Computed values

reaction Hf(N(CH3)2)* + H* → Hf* + HN(CH3)2* on Si-terminated HfSi(210) (axes b < c < a) by harmonic transition-state theory on optB88-vdW//rev-vdW-DF2 (remark: the same calculation in rev-vdW-DF2 missed its lab check on barriers; only an estimate, as no saddle converged) -> log10 of the backward rate constant in s⁻¹ (300 °C, per site at unit coverages) 6.7
AlHI on Al/Co-terminated CoAl(110) by rev-vdW-DF2 (remark: some starts fell apart, so it may be short-lived) -> shortest bond from adsorbate Al to surface Co 2.31 Å, shortest bond from adsorbate Al to surface Al 2.78 Å, shortest bond from adsorbate H to surface Co 1.53 Å, Al-H bond length within the adsorbate 2.00 Å, Al-I bond length within the adsorbate 2.48 Å
the gas-phase dissociative electron attachment e⁻ + FeCl3 → FeCl2⁻ + Cl by CCSD(T)//ωB97X-D3(BJ) (remark: not checked against measurements) -> thermochemical threshold energy at 0 K 0.48 eV
the gas-phase reaction Ti(nBu)(NMe2)3 → TiH(NMe2)3 + C4H8, C4H8: 1-butene by CCSD(T)//ωB97M-V (remark: not checked against measurements) -> activation enthalpy at 298 K (one step) 145.7 kJ/mol
bare C54-TiSi2(001), reaction Mo(NMe2)4 → Mo(NMe2)3* + NMe2* (Mo(NMe2)4 = tetrakis(dimethylamido)molybdenum), 1.57 nm² cell by RPBE//r²SCAN+rVV10 (remark: r2SCAN+rVV10 missed its lab check on barriers; its electronic state is in doubt; other bonds change too; the slab has a lower form) -> activation barrier (from the adsorbed state) 0.38 eV, transition-state energy (relative to the separated reactants) -0.54 eV
an isolated pair of neutral Ga and Tl atoms, lowest electronic state found, classical scattering by the repulsive part of the potential, by centre-of-mass energy by scalar-relativistic PBE0 (remark: not checked against measurements) -> momentum-transfer cross section (at 100 eV) 4.84 Å², momentum-transfer cross section (at 300 eV) 3.15 Å², momentum-transfer cross section (at 1000 eV) 1.77 Å², momentum-transfer cross section (at 3000 eV) 0.981 Å²
amorphous HfO2 film surface with an areal OH density of 6.7/nm², reaction O-H* + Hf(MeCp)2Me2 → O-Hf(MeCp)Me2* + MeCpH (Hf(MeCp)2Me2 = dimethylbis(methylcyclopentadienyl)hafnium) at a full inhibitor layer of butanethiol (bound by BuSH + OH* → C4H9S* + H2O; 3.3 per nm²), less one molecule per cell,, cell footprint 1.19 nm², gas pressure set to 10 Pa by transition-state theory on HSE06-D3(BJ)//r²SCAN+rVV10 (remark: not checked against measurements; an unconfirmed saddle; one patch of a glass that a learned potential made; with estimated vibrations) -> log10 of the rate constant of the reaction from the adsorbed state in s⁻¹ (250 °C) -0.4
CsCl-type MgPd [#221] by r²SCAN (remark: the lattice has imaginary phonons at 295 K in one or more functionals) -> lattice constant a 3.154 Å; vs measured: a = 3.16 Å (diffraction)